First-principles data

PET-OMat-S+D3(BJ) (machine-learned potential) gives a substitutional Si impurity at the Al site in layered α-lithium aluminium oxide (biaxially strained by -0.75% in the (0001) plane ({111} in cubic notation), substituted fraction 1/7) a substitutional energy of 3.98 eV.

r2SCAN predicts that S substituting for N (next to 4 Nb and 2 Ta) in TaNbN2 (Imm2) (1 in 16) has an a-axis lattice constant of 2.971 angstrom, a unit cell dimension b of 11.62 angstrom, a c of 5.145 angstrom, an average bond length at the dopant site (6 nearest neighbors) of 2.336 angstrom and a relative variation of the volume per atom of 2.665 %.

r2SCAN gives a neutral Hg vacancy (site 2 of 3) in Hg4TiGeSe8 (C2) (28-atom cell) an average outward movement of the atoms coordinating the defect site of -0.303 angstrom and a largest displacement of a host atom of 1.266 angstrom.

PBE predicts that the (11-20) surface of LiNbO3-type lithium metatantalate (7.7 Å thick) has a calculated energy gap of 3.05 eV. Experimentally, bulk LiTaO3 (R3c) has a band gap of 4.5 eV (UV absorption edge).

r2SCAN predicts that the neutral N vacancy (next to 2 Ti and 4 Zr) in Zr2Ti3N5 (C2/m, monoclinic) (pure-element reservoirs, 30-atom supercell) has a formation energy of 3.45 eV.

r2SCAN predicts that the (100) surface of TaW (Cmmm, orthorhombic) (9.6 Å thick) has a surface energy per unit area of 3.75 J/m2.

PBE predicts that Hg substituting for Ga in GaAl3Sb4 (R3m) (1 in 4) has a substitutional energy of 0.93 eV.

PBEsol predicts that B3N2P (P3m1, trigonal) has a volume of 7.6 A^3/atom.

PBE+D3(BJ) gives a sheet of InSb3Se3Te3 (Cm) (1 layer) (remark: doubtful) an electron affinity (EA) of 4.81 eV.

PBEsol predicts that the (110) surface of EuS (Fm-3m) (12.1 Å film) has an average nearest-neighbor distance of 2.806 angstrom, an extent of the slab's atomic coordinates along the surface normal of 10.10 angstrom and a minimum atomic pair distance r_min of 2.768 angstrom.

AM05 gives a neutral Li interstitial in MgCdZn2O4 (Pm, monoclinic) (32-atom supercell) a calculated widest DOS gap near the Fermi level EF of 0.773 eV and a calculated highest occupied to lowest unoccupied eigenvalue gap of 0.000 eV.

HSE06@PBE gives a freestanding sheet of CdZnCl4 (C2/m, monoclinic) (thickness 1 layer) a calculated lowest direct bandgap of 5.430 eV.

PBEsol gives the neutral O vacancy (site 1 of 6) in SnSiO4 (P2, monoclinic) (36-atom supercell) a calculated widest DOS gap near the Fermi level EF of 2.283 eV and a calculated highest occupied to lowest unoccupied eigenvalue gap of 2.283 eV.

SevenNet-0 (machine-learned potential) predicts that the (101) surface of dinickel boride (I4/mcm, tetragonal) (4.8 Å thick) has a surface energy per unit area of 2.02 J/m2.

PBEsol gives the (0001) surface of WPb2 (P6222, hexagonal) (7.6 Å thick) a surface energy per unit area of 0.78 J/m2.

HSE06@PBE gives the (010) surface of CdZnTe2 (Cm, monoclinic) (11.1 Å thick) a valence band maximum below the vacuum level of 5.67 eV.

LDA gives Ge3As4 (P-43m, cubic) a polycrystalline longitudinal elastic wave velocity vl of 4.341 km/s, a transverse wave speed cT in a polycrystalline solid of 2.429 km/s and a ΘD (elastic) of 284.2 K.

r2SCAN gives the (101) surface of BaMn2P2 (I4/mmm) (7.2 Å film) (remark: doubtful) a WF of 3.80 eV.

PBE+D3(BJ) predicts that a freestanding sheet of indium(II) sulfide (P-6m2, hexagonal) (2 ML) has an electron affinity (EA) of 4.69 eV.

r2SCAN predicts that the (100) surface of HfNb3N4 (Imm2) (4.5 Å film) (remark: doubtful: it includes the strain energy of another functional's geometry) has a surface energy per unit area of 2.61 J/m2.

PBEsol gives Zr3Si2GeN8 (C2, monoclinic) (remark: doubtful: it includes the strain energy of another functional's geometry) a mixing enthalpy with respect to C2 Zr3Ge3N8 and C2 Zr3Si3N8 of -37.18 meV/atom.

HSE06@PBE gives the (010) surface of gold sesquioxide (Fdd2, orthorhombic) (12.8 Å thick) (remark: doubtful: the step to a band edge, which was taken from another method's bands, may not hold here) an electron affinity (EA) of 6.31 eV.

PBE predicts that Al substituting for Ge (site 2 of 2) in GeSi2N4 (Pm) (1 in 4) (remark: doubtful: the moment doesn't fit the electron count, so bands are partly filled on this k-mesh) has a total spin moment per cell of 0.661 μ_B and a maximum spin magnetic moment on a single atom of 0.190 μ_B.

PBE+D3(BJ) predicts that a substitutional Se impurity at the Te site (site 3 of 4) in WMoTe4 (P21/m, monoclinic) (substituted fraction x = 1/16) has an a-axis lattice constant of 6.292 angstrom, a unit cell dimension b of 3.458 angstrom, a c of 13.46 angstrom, an average bond length at the dopant site (3 nearest neighbors) of 2.536 angstrom and a relative variation of the volume per atom of -0.753 %.